Q: What does r²SCAN give for AsBiGa₂ (#115) (at 0.5 GPa)?
A: The density of states within about 0.2 eV of the Fermi level is 0.372 states/eV per atom and the mean Fermi velocity is 10.44 10⁵ m/s.

Task: estimate the GGA-PBEsol result for B₈CrMn (#12) (+0.5% biaxial strain in the (001) plane).
Answer: volume 7.3 Å³/atom

Task: estimate the GGA-PBEsol result for Fe2CoNi (I-4m2).
Answer: density of states within about 0.2 eV of the Fermi level 0.881 states/eV per atom, mean Fermi velocity 2.835 10⁵ m/s, spin polarisation near the Fermi level -45.76 %, largest spin moment on one atom 2.525 μB, Drude plasma energy (mean over directions) 5.570 eV and Drude plasma energy (in the basal plane) 5.597 eV

Task: estimate the RPBE result for Pt2AgCu3 (Pm).
Answer: volume 14.7 Å³/atom

Q: What does SevenNet-0 (machine-learned potential) give for TiVO4 (I-4m2)?
A: The lowest optical phonon at the zone centre (negative if imaginary) is -76.46 cm⁻¹.

Task: estimate the LDA result for Co₂IrRu (#12) (-0.8% uniaxial strain along [010]).
Answer: density of states within about 0.2 eV of the Fermi level 1.444 states/eV per atom, mean Fermi velocity 3.324 10⁵ m/s, spin polarisation near the Fermi level -6.98 % and largest spin moment on one atom 1.219 μB

Task: estimate the non-SCC DFTB (tight binding) result for orthorhombic tridymite (O₂Si) (#20) (-1.2% biaxial strain in the (001) plane).
Answer: volume 13.6 Å³/atom
Experimentally, unstrained O2Si (C2221) has a volume of 15.08 Å³/atom (diffraction).

Task: estimate the GGA-PBEsol result for ordered GaTe₀.₅Se₀.₅ (#132) (remark: doubtful: it includes the strain energy of another functional's geometry).
Answer: formation energy -0.32 eV/atom

Task: estimate the LDA result for CN₂Ti₃ (#164).
Answer: density of states within about 0.2 eV of the Fermi level 0.391 states/eV per atom

Q: What does MACE-MPA-0 (machine-learned potential) give for Co₃Ni₂Si₁₀ (#12) (+3% uniaxial strain along [010])?
A: The volume is 13.3 Å³/atom.

Q: What does MACE-MPA-0 (machine-learned potential) give for Pd₂Sr₂Zn (#15)?
A: The bulk modulus is 43 GPa.

Task: estimate the SevenNet-l3i5+D3(BJ) (machine-learned potential) result for LaYO3 (P3m1) (-0.5% biaxial strain in the (10-10) plane).
Answer: volume 14.9 Å³/atom